{"formula": "ZrTiGe2", "sg": "Pmma, orthorhombic", "case": "+2% (001) biaxial strain", "xc": "PBE", "density of states within about 0.4 eV of the Fermi level [states/eV per atom]": 0.596, "energy relative to the unstrained cell [meV/atom]": 8.443, "mean in-plane stress, positive in tension [GPa]": 3.454}
{"formula": "AuInO3", "sg": "C2/c, monoclinic", "xc": "PBE", "longest distance from In to its first shell of neighbours [Å]": 2.393}
{"formula": "Ti3Mo3Al2C4", "sg": "P-3m1, trigonal", "xc": "LAK", "density of states within about 0.4 eV of the Fermi level [states/eV per atom]": 0.352}
{"formula": "CdZnO2", "sg": "P3m1", "case": "+1.5% biaxial strain in the (0001) plane", "xc": "MACE-MPA-0 (machine-learned potential)", "volume [Å³/atom]": 14.8}
{"formula": "SrHf2W2S6", "sg": "P4/mmm, tetragonal", "xc": "PBEsol", "formation energy [eV/atom]": -1.05}
{"formula": "In3Al3N5P", "sg": "P3m1, trigonal", "case": "+0.8% (0001) biaxial strain", "xc": "LDA", "density of states within about 0.4 eV of the Fermi level [states/eV per atom]": 0.105}
{"formula": "GeWO5", "sg": "I4mm", "xc": "r²SCAN", "remark": "doubtful", "hole mass (harmonic mean over directions) [m_e]": 1.405}
{"formula": "LiSbO2", "sg": "C2/c", "xc": "PBEsol", "mean distance from the Li site to its 6 nearest neighbours [Å]": 2.262}
{"formula": "Zr3Ge2SiN8", "sg": "Pm, monoclinic", "xc": "HSE06@PBE", "calculated band gap [eV]": 3.25}
{"formula": "In7AlN8", "sg": "Pm, monoclinic", "case": "-0.5% (001) biaxial strain", "xc": "PET-OMAD-S (machine-learned potential)", "volume [Å³/atom]": 14.7}
{"formula": "BiSb3Te6", "case": "sheet, +1% biaxial strain in its plane", "xc": "PBE+D3(BJ)", "electron affinity [eV]": 4.45}
{"formula": "platinum monogermanide (PtGe)", "sg": "P213, cubic", "xc": "PBEsol", "remark": "doubtful", "density of states within about 0.2 eV of the Fermi level [states/eV per atom]": 0.333}
{"formula": "HfNb2N3", "sg": "I4/mmm, tetragonal", "xc": "r²SCAN", "volume [Å³/atom]": 11.1}
{"formula": "CdZnHg2Te4", "sg": "P-42m, tetragonal", "case": "+1% [001] uniaxial strain", "xc": "Stillinger-Weber (force field)", "energy relative to the unstrained cell [meV/atom]": 0.367, "uniaxial stress, positive in tension [GPa]": 0.365}
{"formula": "Ge4Si", "sg": "I-4m2", "xc": "MS2", "formation energy [eV/atom]": 0.02}
{"formula": "SnSi4C5", "sg": "R3m", "case": "-2.4% uniaxial strain along [1-100]", "xc": "PET-OMat-S (machine-learned potential)", "volume [Å³/atom]": 11.4}
{"formula": "Pd3TeSe5", "sg": "P31m, trigonal", "xc": "PET-MAD-S 1.6 (machine-learned potential)", "shear modulus (Hill average) [GPa]": 26.09, "Young's modulus (Hill average) [GPa]": 63.87, "elastic constant C11 [GPa]": 96.20, "elastic constant C12 [GPa]": 33.23, "elastic constant C13 [GPa]": 21.44, "elastic constant C33 [GPa]": 39.82}
{"formula": "KAgVF6", "sg": "F-43m, cubic", "xc": "PET-OMat-S (machine-learned potential)", "lowest optical phonon at the zone centre (negative if imaginary) [cm⁻¹]": -52.32}
{"formula": "lithium fluoride (LiF)", "case": "+1.6% strain along the [001] axis, no transverse cell relaxation", "xc": "WC", "calculated smallest direct gap [eV]": 8.957, "measured": "unstrained LiF (Fm-3m): band gap = 13.6 eV (direct)"}
{"formula": "Ni3AuSi6", "sg": "R-3m", "xc": "PBE", "magnetic moment [μB/atom]": 0.00}
{"formula": "GeHf3O8", "sg": "P2/m, monoclinic", "xc": "PET-OMat-S (machine-learned potential)", "volume [Å³/atom]": 12.0}
{"formula": "In2AsSb", "sg": "P3m1, trigonal", "case": "-1.5% [0001] uniaxial strain", "xc": "PBE", "volume [Å³/atom]": 32.4}
{"formula": "In2SbP", "sg": "P-4m2, tetragonal", "xc": "PBE+D3(BJ)", "remark": "without LO-TO splitting", "highest zone-center phonon [cm-1]": 278}
{"formula": "Ho2CoGa6Si4", "sg": "R-3m, rhombohedral", "xc": "PBE", "lattice constant a [Å]": 4.109, "lattice constant c [Å]": 50.75}
{"formula": "indium phosphide (InP)", "sg": "P63/mmc, hexagonal", "xc": "revTPSS", "volume [Å³/atom]": 20.9, "measured": "InP (F-43m): volume = 25.27 Å³/atom (diffraction)"}
{"formula": "Mo6SbSe8", "sg": "R-3, rhombohedral", "xc": "PET-OMAD-S (machine-learned potential)", "lowest optical phonon at the zone centre (negative if imaginary) [cm⁻¹]": 48.21}
{"formula": "Al5P4As", "sg": "I-4, tetragonal", "case": "-2.4% [001] uniaxial strain", "xc": "GFN1-xTB (tight binding)", "volume [Å³/atom]": 21.3}
{"formula": "W2Se3Te", "case": "2D sheet", "xc": "PBEsol", "hole mass (harmonic mean over directions) [m_e]": 0.440}
{"formula": "CuGaI4", "sg": "I-4, tetragonal", "case": "under biaxial strain of +2.25% in the (001) plane, other dimensions fixed", "xc": "PET-OMAD-S (machine-learned potential)", "energy relative to the unstrained cell [meV/atom]": 1.390, "mean in-plane stress, positive in tension [GPa]": 0.258}
{"formula": "KLi2CuO2", "sg": "I4mm, tetragonal", "xc": "MACE-MPA-0 (machine-learned potential)", "remark": "without LO-TO splitting", "highest zone-center phonon [cm-1]": 628}
{"formula": "VW2S3Se3", "case": "sheet", "xc": "PBEsol", "calculated band gap [eV]": 0.00}
{"formula": "La2NiAlO6", "sg": "P4/mmm", "xc": "MACE-MPA-0 (machine-learned potential)", "remark": "without LO-TO splitting", "highest zone-center phonon [cm-1]": 591}